PBEsol+D3(BJ) predicts that K₂Al₂SeSTe₂ [C2, No. 5] (remark: doubtful: it relaxed to a cell whose proportions differ from the given one's by over 8%) has a volume of 29.3 Å³ per atom. optPBE-vdW gives VFe₂Ni₃ [P4/mmm, No. 123] a density of states within about 0.4 eV of the Fermi level of 0.897 states/eV per atom, a spin polarisation near the Fermi level of -12.66 % and a largest spin moment on one atom of 2.455 μB. In experiments on MoO3 (Pnma), a = 3.97, b = 13.86, c = 3.71 Å (orthorhombic alpha, Pbnm setting, X-ray diffraction, on the paper's own axes). r²SCAN+rVV10 predicts that α-MoO₃ [Pnma, No. 62] has a lattice constant a of 13.77 Å, a lattice constant b of 3.677 Å and a lattice constant c of 3.907 Å. r²SCAN predicts that Fe substituting for Mn (6-fold site) in Cr3Mn3Te8 [R-3m] (1 in 6) has a lattice constant a of 8.175 Å, a lattice constant c of 19.91 Å, a mean distance from the doped site to its 6 nearest neighbours of 2.755 Å and a change in volume per atom of -0.732 %.